First-principles data

| formula | symmetry | system | method | result | lab value |
|---|---|---|---|---|---|
| monoclinic CoPS$_3$ | C2/m | - | PBE+D3 | spin magnetic moment μ$_S$ on the cobalt atom 0.71 μB | ordered moment 3.4 μB (monoclinic layered van der Waals, for Co, neutron diffraction) |
| orthorhombic CsGeB$_3$O$_7$ | Pna2$_1$ | - | MS2 | ΔH$_f$ -2.30 eV per atom | - |
| orthorhombic perovskite AgNbO$_3$ | Pbcm | geometry: r2SCAN | PBE0 | computed E$_g$^dir 3.95 eV | band gap 2.8 eV (polycrystal, UV-vis absorption) |
| antifluorite Na$_2$Se | Fm$\bar{3}$m | - | LDA | ΔH$_f$ -1.08 eV per atom | formation enthalpy -1.186 eV/atom |
| monoclinic InNbO$_4$ | P2/c | - | B3LYP | computed E$_g$^dir 5.17 eV | - |
| Na2SiO3 | Cmc21 | - | B3LYP | mean atomic volume 13.0 Å^3/atom | volume 12.58 Å³/atom (diffraction) |
| cubic Ba$_4$Ag$_3$Ge$_{20}$ | Pm$\bar{3}$n | - | r2SCAN+D3 | ΔH$_f$ -0.30 eV per atom | - |
| B1 NbC | - | - | r2SCAN+D4 | C$_{33}$ 691 GPa; C$_{44}$ 184 GPa; C$_{66}$ 184 GPa | C44 150 GPa (rock salt, single crystal) |